First-principles data

[r2SCAN] chalcopyrite CuGaS2 (I-42d): mass per unit volume = 4.408 g/cc, mean NN distance = 2.294 Å, a = 5.319 Å, length of lattice vector c = 10.51 Å, mean bond length between the Ga site and its 4 nearest neighbours = 2.294 Å; vs experiment: density = 4.36 g/cm³ (gallite), a = 5.34, c = 10.47 Å (experimental value quoted from Hahn et al.)
[r2SCAN] trigonal Hg5Pb3S6Se2 (P3m1): mass per unit volume = 6.832 g/cc, mean NN distance = 2.655 Å, a = 4.250 Å, length of lattice vector c = 30.68 Å, mean bond length between the Pb site and its 4 nearest neighbours = 2.895 Å
[r2SCAN] orthorhombic Fe2RuV5 (Cmmm) (remark: doubtful: the cells may be in different spin or electronic states, so their differences needn't come from the stated change): mass per unit volume = 7.554 g/cc, mean NN distance = 2.538 Å, a = 5.960 Å, lattice parameter b = 8.295 Å, length of lattice vector c = 4.156 Å, mean bond length at the Ru site for 8-fold coordination = 2.561 Å
[PBEsol] tetragonal CLa3Sn (I4mm): mass per unit volume = 6.600 g/cc, mean NN distance = 2.591 Å, a = 4.879 Å, length of lattice vector c = 11.57 Å, mean bond length between the C site and its 5 nearest neighbours = 2.467 Å
[r2SCAN] trigonal As2BaLi2Sr (P-3m1): mass per unit volume = 4.232 g/cc, mean NN distance = 2.873 Å, a = 4.558 Å, length of lattice vector c = 8.477 Å, mean bond length between the As site and its 3 nearest neighbours = 2.633 Å
[r2SCAN] tetragonal BrCl4IK2S (I4): mass per unit volume = 2.873 g/cc, mean NN distance = 2.616 Å, a = 7.166 Å, length of lattice vector c = 10.33 Å, average Br nearest-neighbor distance = 2.565 Å, average I nearest-neighbor distance = 2.673 Å
[r2SCAN] triclinic AgAuBi6Sn4 (P1): mass per unit volume = 7.536 g/cc, mean NN distance = 2.829 Å, a = 8.131 Å, lattice parameter b = 8.183 Å, length of lattice vector c = 8.206 Å, mean bond length at the Ag site for 4-fold coordination = 2.801 Å
[r2SCAN] ZrTi3Ta4Si4 (I4mm): mass per unit volume = 8.743 g/cc, mean NN distance = 2.651 Å, a = 5.319 Å, length of lattice vector c = 14.38 Å, mean bond length at the Zr site for 5-fold coordination = 2.726 Å, mean bond length at the Ti site for 5-fold coordination = 2.717 Å
[r2SCAN] Rb3KBr4F4 (Amm2): mass per unit volume = 3.668 g/cc, mean NN distance = 2.527 Å, a = 5.652 Å, lattice parameter b = 5.652 Å, length of lattice vector c = 19.59 Å, mean bond length at the K site for 5-fold coordination = 2.784 Å
[PBEsol] KLu2FeO6 (R-3): mass per unit volume = 6.631 g/cc, mean NN distance = 1.995 Å, a = 5.813 Å, length of lattice vector c = 13.88 Å, mean bond length between the Lu site and its 6 nearest neighbours = 2.211 Å
[r2SCAN] orthorhombic InTaV (Imma): mass per unit volume = 11.07 g/cc, mean NN distance = 2.736 Å, a = 5.057 Å, lattice parameter b = 5.413 Å, length of lattice vector c = 7.600 Å, mean bond length between the In site and its 6 nearest neighbours = 2.671 Å
[r2SCAN] monoclinic BiO4Sb (Cm): mass per unit volume = 7.277 g/cc, mean NN distance = 1.990 Å, a = 11.71 Å, lattice parameter b = 3.975 Å, length of lattice vector c = 3.887 Å, conventional unit cell angle β = 95.04 °